Calculated properties

1. Ba<sub>2</sub>Au<sub>6</sub>SiGe (P4mm, #99): r²SCAN density of states within about 0.4 eV of the Fermi energy 0.399 states/eV per atom, alloy formation enthalpy from the P4/nmm parent compounds BaAu<sub>3</sub>Ge and BaAu<sub>3</sub>Si -1.849 meV per atom
2. TiRhCu<sub>2</sub> (I4/mmm, #139): rVV10 density of states within about 0.2 eV of the Fermi energy 0.418 states/eV per atom, mean Fermi velocity ⟨v<sub>F</sub>⟩ 3.847 10⁵ m/s
3. La2Ir3PtSn4 (P-4m2), neutral Sn vacancy (site 3 of 3), 30-atom cell: r²SCAN mean outward displacement of first-shell atoms from the defect site -0.353 angstrom, maximum host-atom displacement 0.953 angstrom
4. MoFeRh14 (P4/mmm), Ni substituting for Rh (site 2 of 5), 1 in 28: BEEF-vdW (remark: doubtful: it includes the strain energy of another functional's geometry) ΔE<sub>sub</sub> -0.10 eV
5. AgGa<sub>6</sub>Sn (P4/mmm, #123), Cu<sub>Ag</sub>, 1-in-4 replacement: HSE density of states within about 0.4 eV of the Fermi energy 0.323 states/eV per atom
6. RuPS (P21/c), (001) surface, 10.8 Å film: HISS theoretical direct gap E<sub>g</sub>,dir 1.225 eV
7. IrBiS (Pca21), (100) surface, 9.2 Å film: r2SCAN+rVV10+SOC work function 4.58 eV
8. (101)-oriented Sc<sub>3</sub>CuAl<sub>2</sub> surface (P4/mmm, #123), 15.3 Å thick layer: r²SCAN work function 3.69 eV
9. zinc blende magnesium telluride, Sn<sub>Mg</sub>, 1-in-27 replacement: AM05 theoretical maximum gap around the Fermi energy 1.243 eV, theoretical ε(lowest unoccupied) − ε(highest occupied) 1.243 eV [lab value: undoped MgTe (F-43m): band gap = 3.67 eV (2 K)]
10. (100)-oriented VWRu surface (P4/nmm, #129), 7.6 Å thick layer: optB88-vdW (remark: doubtful: it includes the strain energy of another functional's geometry) surface formation energy 3.28 J/m2
11. Co2NiCu3Al6 (Cm), Zn substituting for Cu (site 2 of 3), 1 in 9: r²SCAN density of states within about 0.4 eV of the Fermi energy 0.287 states/eV per atom, near-E<sub>F</sub> spin polarization -11.25 %, maximum atom-resolved spin moment 0.757 μ_B
12. BaPdInSn<sub>2</sub>, thin film exposing the (100) face, approximately 10 Å thick, indexed in the ordered unit cell, with Ga on the outermost In sites: HSE work function 3.62 eV
13. Ni<sub>8</sub>Pd<sub>2</sub>AlGa<sub>5</sub> (I4/mmm, #139): r²SCAN ρ<sub>calc</sub> 9.092 g cm⁻³, mean NN distance 2.491 angstrom, lattice constant a 5.386 angstrom, c-axis length 13.32 angstrom, avg. distance from Al to its 12 NNs 2.535 angstrom, avg. distance from Ga to its 12 NNs 2.575 angstrom
14. (11-20)-oriented ScPd<sub>2</sub>Ga surface (P6<sub>3</sub>/mmc, #194), 10.6 Å thick layer: r²SCAN density of states within about 0.2 eV of the Fermi energy 0.560 states/eV per atom
15. FeSi-type PtAl, Ru<sub>Al</sub>, 1-in-16 replacement: r²SCAN lattice constant a 4.888 angstrom, mean dopant–neighbour distance over the 7 closest atoms 2.715 angstrom, relative change in volume per atom 0.624 %
16. TaNiP (Pnma, #62), neutral B<sub>i</sub>, relative to the pure elements, supercell of 24 atoms: GGA-PBEsol E<sub>form</sub> 3.22 eV
17. Hf<sub>4</sub>Ti<sub>3</sub>N<sub>7</sub> (R3m, #160), O<sub>N</sub> (site 7 of 7), 4.76% O-doped: r²SCAN density of states within about 0.4 eV of the Fermi energy 0.362 states/eV per atom
18. ZrPtGa (P6<sub>3</sub>/mmc, #194): v2-sregTM density of states within about 0.4 eV of the Fermi energy 0.599 states/eV per atom
19. (100)-oriented Mg<sub>2</sub>Rh<sub>2</sub>Zn surface (P4/mbm, #127), 12.9 Å thick layer: r2SCAN+D3(BJ)-ATM theoretical band gap 0.00 eV
20. Pb<sub>6</sub>S<sub>5</sub>Te (C2/m, #12): r²SCAN cell volume per atom 28.1 Å^3/atom
21. Mg<sub>4</sub>Pd<sub>2</sub>Sn<sub>5</sub> (P2/m, #10), Cd<sub>Sn</sub> (site 2 of 3), 1-in-15 replacement: MS2 density of states within about 0.4 eV of the Fermi energy 0.348 states/eV per atom
22. Mn<sub>4</sub>Fe<sub>2</sub>GeSi (P-4m2, #115): GGA-PBEsol (remark: doubtful) lattice constant a 3.959 angstrom, c-axis length 5.610 angstrom, ρ<sub>calc</sub> 8.159 g cm⁻³, mean NN distance 2.419 angstrom, avg. distance from Ge to its 8 NNs 2.441 angstrom
23. TaN (P-62m), Cr substituting for Ta (6-fold site), 11.1% Cr: PBEsol+DMFT (remark: doubtful: the cells may differ in a second way, such as a distortion that only some of them made, so their differences needn't come from the stated change) highest long-lived on-site d-electron moment in the paramagnetic (PM) phase 1.940 μ_B, maximum short-time (τ = 0) d-shell moment 2.618 μ_B
24. Y<sub>8</sub>Ge<sub>3</sub>SbTe<sub>4</sub> (R-3m, #166), neutral Te<sub>Ge</sub>, relative to the pure elements, supercell of 32 atoms: HSE (remark: doubtful: it includes the strain energy of another functional's geometry) E<sub>form</sub> -0.93 eV
25. PdNi5Se8 (I-4m2), neutral Se-on-Ni antisite (6-fold site), 28-atom cell, from the pure elements: GGA-PBEsol E<sub>form</sub> 2.08 eV
26. (001)-oriented TiNb surface (P4/nmm, #129), 12.9 Å thick layer: PET-OMAD-S (machine-learned potential) surface formation energy 1.62 J/m2
27. Zr6B2CS3 (C2/m): HSE theoretical band gap 0.00 eV
28. Ga<sub>2</sub>Al<sub>5</sub>As<sub>7</sub> (Cm, #8), neutral As<sub>i</sub>, 42-atom supercell: GGA-PBEsol cell spin magnetic moment 1 μ_B, maximum atom-resolved spin moment 0.276 μ_B
29. CaNi<sub>2</sub>Pd<sub>2</sub>Ga<sub>6</sub> (Amm2, #38): OFR2 enthalpy of formation -0.50 eV per atom
30. YbPtSb (F-43m, #216), neutral Sb<sub>Pt</sub>, relative to the pure elements, supercell of 24 atoms: HSE (remark: doubtful: it includes the strain energy of another functional's geometry) E<sub>form</sub> 1.39 eV
31. Sc2In2S (R-3m), neutral In-on-Sc antisite, 35-atom cell, from the pure elements: GGA-PBEsol E<sub>form</sub> 1.75 eV
32. Rb<sub>2</sub>LiLuCl<sub>6</sub> (Fm-3m, #225), S<sub>Cl</sub>, 1-in-24 replacement: r²SCAN cell spin magnetic moment 1 μ_B, maximum atom-resolved spin moment 0.646 μ_B